TaSeS (Cm) / rVV10 / average volume per atom 21.6 Å³/atom
Br2 Cl2 Ti1 (No. 13) / HSE06+D3 / average volume per atom 29.0 Å³/atom
Hf1 Mo2 N4 Ti1 V4 (No. 25), SL with (m, n) = (1, 1) / r2SCAN meta-GGA / average volume per atom 11.6 Å³/atom
Cu4 Pd3 Pt3 (No. 10), SL with (m, n) = (1, 1) / DFT (PBEsol) / average volume per atom 13.6 Å³/atom
Al3 As1 Ga3 N3 P2 (No. 1), SL with (m, n) = (2, 2) / r2SCAN meta-GGA / average volume per atom 15.3 Å³/atom
TaMoRh2 (P4/mmm), 1 + 1 superlattice / SevenNet-l3i5 (machine-learned potential) / average volume per atom 15.4 Å³/atom
Al1 Ga1 Np1 (No. 191), SL with (m, n) = (1, 1) / MACE-MPA-0 (machine-learned potential) / average volume per atom 18.9 Å³/atom
Sb2 Sn1 Zn1 (No. 122) / HSE06 hybrid DFT / average volume per atom 31.7 Å³/atom
Cu1 Mn1 Na1 Se1 Te1 (No. 156), SL with (m, n) = (1, 1) / r2SCAN meta-GGA / average volume per atom 23.1 Å³/atom
ZrTiAl6 (I4mm), 1 + 1 superlattice / EAM (force field) / average volume per atom 17.6 Å³/atom
Ba2Co3Rh3Pb4 (P6/mmm), 2 + 2 superlattice / PET-OMat-S (machine-learned potential) / average volume per atom 22.1 Å³/atom
Mg2Ag3In (P-3m1) / MACE-MPA-0 (machine-learned potential) / average volume per atom 19.0 Å³/atom
Ge1 Li2 Lu2 Pd2 Si1 (No. 160), SL with (m, n) = (2, 2) / r2SCAN meta-GGA / average volume per atom 16.1 Å³/atom
Cd3S2Se (Cc) / DFT (PBEsol) (remark: doubtful: two programs disagree under PBEsol) / average volume per atom 25.9 Å³/atom
β′-NbRu / SevenNet-l3i5 (machine-learned potential) / average volume per atom 16.2 Å³/atom [experimental value: volume 15.21 Å³/atom (diffraction)]
Pb1 Se1 Sn1 Te1 (No. 6), SL with (m, n) = (1, 1) / DFT (PBEsol) / average volume per atom 30.5 Å³/atom
At2 Sr1 (No. 164) / r2SCAN+D3(BJ) / average volume per atom 48.8 Å³/atom
Pb3 S1 Se1 Sn3 Te4 (No. 1), SL with (m, n) = (2, 2) / HSE06 hybrid DFT / average volume per atom 31.7 Å³/atom
Ca1 O6 Sr1 Ti2 (No. 123), SL with (m, n) = (1, 1) / vdW-DF-cx / average volume per atom 11.7 Å³/atom
CaIrO3 (Cmcm) / DFT (PBEsol) (remark: doubtful) / average volume per atom 11.1 Å³/atom [experimental value: volume 11.30 Å³/atom (100 K, diffraction)]
Ga1 Hf1 In1 Ti1 (No. 99) / PET-OMat-S (machine-learned potential) / average volume per atom 18.8 Å³/atom
Al1 Co1 Ni1 Si2 (No. 10), SL with (m, n) = (1, 1) / SevenNet-l3i5 (machine-learned potential) / average volume per atom 12.6 Å³/atom
Ba2 Cs1 K1 Sb2 (No. 164), SL with (m, n) = (1, 1) / DFT (PBEsol) / average volume per atom 38.8 Å³/atom
Cr1 Hf2 Zn1 (No. 123) / DFT (PBEsol) / average volume per atom 16.7 Å³/atom